{"compound": "Pd15P2", "space_group": "R-3", "method": "DFT (r2SCAN)", "net magnetic moment μ [μB/atom]": 0.00}
{"compound": "KMn2AsTe", "space_group": "I4mm", "method": "r2SCAN+rVV10", "net magnetic moment μ [μB/atom]": 0.00}
{"compound": "GeNb2O7", "space_group": "Pnna", "method": "r2SCAN+rVV10", "net magnetic moment μ [μB/atom]": 0.00}
{"compound": "ordered Ga0.6Al0.4N", "space_group": "P21", "method": "DFT (r2SCAN)", "net magnetic moment μ [μB/atom]": 0.00}
{"compound": "TiNb3Se6", "space_group": "P6322", "method": "r2SCAN+rVV10", "remark": "the magnetic order is undecided", "net magnetic moment μ [μB/atom]": 0.10}
{"compound": "Sc2MnAlBi", "space_group": "Pmc21", "method": "r2SCAN+rVV10", "remark": "the magnetic order is undecided", "net magnetic moment μ [μB/atom]": 0.60}
{"compound": "InMoO3", "space_group": "R-3", "method": "r2SCAN+U", "net magnetic moment μ [μB/atom]": 0.00}
{"compound": "Sm2MnCo3Si4", "space_group": "P-4m2", "method": "DFT (r2SCAN)", "remark": "4f moments left out", "net magnetic moment μ [μB/atom]": 0.22}
{"compound": "HfPtCu", "space_group": "Pnma", "method": "DFT (r2SCAN)", "net magnetic moment μ [μB/atom]": 0.00}
{"compound": "Cu2FeAlO5", "space_group": "Cc", "method": "r2SCAN+U", "net magnetic moment μ [μB/atom]": 0.00}
{"compound": "La2PdAg2Bi4", "space_group": "Amm2", "method": "r2SCAN+rVV10", "net magnetic moment μ [μB/atom]": 0.00}
{"compound": "Bi4Te5", "space_group": "P4/mmm", "method": "r2SCAN+rVV10", "net magnetic moment μ [μB/atom]": 0.00}
{"compound": "Fe2AlB2", "space_group": "I41/amd", "method": "DFT (r2SCAN)", "net magnetic moment μ [μB/atom]": 0.60, "experimental value": "Fe2AlB2 (orthorhombic Fe2AlB2 type, Cmmm): saturation moment per atom 0.5 μB (powder, SQUID magnetometry)"}
{"compound": "K2Ba2OTe2", "space_group": "I4/mmm", "method": "DFT (r2SCAN)", "net magnetic moment μ [μB/atom]": 0.00}
{"compound": "CuCoAuSe3", "space_group": "R3m", "method": "r2SCAN+rVV10", "net magnetic moment μ [μB/atom]": 0.00}
{"compound": "Cu2Au6Al", "space_group": "P42/mnm", "method": "DFT (r2SCAN)", "net magnetic moment μ [μB/atom]": 0.00}
{"compound": "InGaV2O6", "space_group": "R3", "method": "r2SCAN+U", "net magnetic moment μ [μB/atom]": 0.00}
{"compound": "SbI2F", "space_group": "P-1", "method": "r2SCAN+rVV10", "net magnetic moment μ [μB/atom]": 0.00}
{"compound": "BiRhO3", "space_group": "Fd-3m", "method": "DFT (r2SCAN)", "net magnetic moment μ [μB/atom]": 0.00}
{"compound": "La2MgO4", "space_group": "Pnma", "method": "DFT (r2SCAN)", "net magnetic moment μ [μB/atom]": 0.00}
{"compound": "YTaF8", "space_group": "P21", "method": "r2SCAN+rVV10", "net magnetic moment μ [μB/atom]": 0.00}
{"compound": "MgCoSb6", "space_group": "Pmmm", "method": "r2SCAN+rVV10", "net magnetic moment μ [μB/atom]": 0.00}
{"compound": "BaGa5Si3", "space_group": "P21/m", "method": "DFT (r2SCAN)", "net magnetic moment μ [μB/atom]": 0.00}
{"compound": "SnTaO4", "space_group": "C2", "method": "r2SCAN+rVV10", "net magnetic moment μ [μB/atom]": 0.00}